First-principles data

revPBE+D3(BJ) gives a sheet of SnGeSSe3 in Cm (1 layer) a calculated band gap of 0.36 eV.
rev-vdW-DF2 gives a sheet of CrSBr in Pmmn (2 layers) a calculated band gap of 0.34 eV. Experimentally, CrSBr (Pmmn) has an optical gap of 1.33 eV (film, 3 layers, 4 K, micro-photoluminescence).